Crystal	Symmetry	System	Method	Remark	Result	measured
NiCu (101̄0) surface	P6₃/mmc	6.4 Å film	EAM (force field)	-	surface energy 2.67 J/m²	-
Ta₃Fe	Pm3̄n	Ti_Ta, 1 in 24	DFT (PBEsol)	-	density of states within about 0.4 eV of the Fermi level 0.778 states/eV per atom	-
SbSeCl	P2₁/m	2D form, 2 layers	GW (G0W0@PBE)	-	calculated band gap 1.95 eV	-
zinc blende LiBr	-	I_Br, 1 in 27	HSE06 hybrid DFT	-	substitution energy 0.69 eV	-
Y₂IrSi₂	-	film, in (100) orientation,, about 13 Å thick (on the ordered crystal's own axes), with Sc for the outermost Y	DFT (PBEsol)	-	work function 3.83 eV	-
Ba2Zn2Al	C2/m	-	DFT (PBEsol)	-	lattice constant a 11.28 Å; lattice constant b 4.932 Å; lattice constant c 11.34 Å	-
CaFeB	P4/nmm	v_Ca×, 24-atom cell	r2SCAN meta-GGA	-	density of states within about 0.4 eV of the Fermi level 0.516 states/eV per atom; spin polarisation near the Fermi level -40.81 %; net spin moment of the cell 9.881 μB; largest spin moment on one atom 1.459 μB	-
FeIr₃Ga₂	P4/mmm	-	optB88-vdW	-	density of states within about 0.2 eV of the Fermi level 0.493 states/eV per atom; spin polarisation near the Fermi level -51.09 %; largest spin moment on one atom 2.992 μB	-
TeSe₂	-	Cl_Se in a sheet, 1 in 24	HSE06 hybrid DFT	-	calculated widest gap near the Fermi level 0.852 eV; calculated gap between filled and empty levels 0.000 eV	-
NbNiCuAl (1 1 0) surface	F4̄3m	8.5 Å film	r2SCAN meta-GGA	-	mean distance to the nearest neighbour 2.488 Å; distance between the film's outermost nuclei 7.182 Å; shortest distance between two atoms 2.401 Å	-
BaNb₂O₆	C2/m	v_Nb×, 27-atom cell, from the pure elements	DFT (PBEsol)	doubtful: the cell isn't fully relaxed	defect formation energy 12.73 eV	-
SrBi₂O₄	C2/m	Na_Sr, 1 in 4	PBEsol+SOC	-	net spin moment of the cell 0.997 μB; largest spin moment on one atom 0.296 μB; largest orbital moment on one atom, in size 0.007 μB	-
YNi₃Cu₂	P6/mmm	Au_Cu, 1 in 12	DFT (PBEsol)	-	substitution energy -0.11 eV	-
ZrTiMoPd (1 1 0) surface	F4̄3m	9.1 Å film	HSE06 hybrid DFT	-	work function 4.26 eV	-
Y₂Au₃AgGa₄	P4̄m2	Yᵢ×, 30-atom cell	r2SCAN+SOC	-	density of states within about 0.4 eV of the Fermi level 0.356 states/eV per atom	-
PdBr₂	P4₂/mnm	Se_Br, 6.25% Se	rev-vdW-DF2	-	lattice constant a 6.200 Å; lattice constant c 3.873 Å; mean distance from the doped site to its 3 nearest neighbours 2.507 Å; change in volume per atom -0.165 %	-
Ge₇Si	P4̄m2	In_Ge (site 1 of 4), 1 in 28	r2SCAN meta-GGA	-	lattice constant a 3.999 Å; lattice constant c 11.39 Å; mean distance from the doped site to its 4 nearest neighbours 2.566 Å; change in volume per atom 1.545 %	-
MgRuNiAl	F4̄3m	Mg_Ni×, 32-atom cell, from the pure elements	r2SCAN meta-GGA	-	defect formation energy 0.99 eV	-
CeNiB₄	I4/mmm	-	PET-OMat-S (machine-learned potential)	-	energy of formation -0.59 eV per atom	-
AuCu₂In	I4̄m2	v_Au×, 36-atom cell	HSE06 hybrid DFT	-	density of states within about 0.4 eV of the Fermi level 0.251 states/eV per atom	-
La4Sn2O	I4/mmm	(100) surface, 12.1 Å film	HSE12s	-	density of states within about 0.2 eV of the Fermi level 0.972 states/eV per atom	-
Mo3VTeSSe6	Pm	-	rev-vdW-DF2	-	density of states within about 0.4 eV of the Fermi level 0.393 states/eV per atom; energy of mixing from Mo3VS2Se6 and Mo3VTe2Se6 in the Pm structure -5.755 meV/atom	-
Y₆RuGa₂	P6̄2m	-	optPBE-vdW	-	calculated band gap 0.00 eV	-
MgZnO2	Pmmn	-	HSE06 hybrid DFT	-	calculated smallest direct gap 4.708 eV	MgZnO2 (alloy, P63mc): band gap 4.5 eV (film)
K₂NiTe₂	C2/m	-	HSE06 hybrid DFT	-	calculated band gap 1.27 eV	-
RhNi₃Al₄	P4/mmm	Cu_Ni (site 1 of 2), 1 in 12	r2SCAN meta-GGA	-	lattice constant a 5.792 Å; lattice constant c 2.917 Å; mean distance from the doped site to its 8 nearest neighbours 2.498 Å; change in volume per atom 0.543 %	-
TiPtSe₄	-	In_Ti in a sheet, 1 in 6	vdW-DF-cx	doubtful: it includes the strain energy of another functional's geometry	substitution energy 3.08 eV	-
SrAgCrTe₃ (0 1 0) surface	P2₁/m	8.4 Å film	HSE06 hybrid DFT	-	ionization potential 4.98 eV	-
Ti5In2	C2/m	neutral Ti vacancy (site 2 of 3), 28-atom cell	r2SCAN+D3(BJ)-ATM+SOC	-	density of states within about 0.4 eV of the Fermi level 1.115 states/eV per atom	-
MgFeIr₂	Fm3̄m	Ir_Mg×, 32-atom cell	r2SCAN meta-GGA	-	mean outward shift of the defect site's first shell of neighbours -0.001 Å; largest shift of a host atom 0.017 Å	-
Ag₂CrBr₆	R3̄	2D form, 2 layers	optB88-vdW	doubtful: the smearing may have much effect on the result	net moment 0.29 μB per atom	-
PtTe2	P63mc	sheet, 3 layers	rVV10	-	cleavage energy 0.57 J/m²	-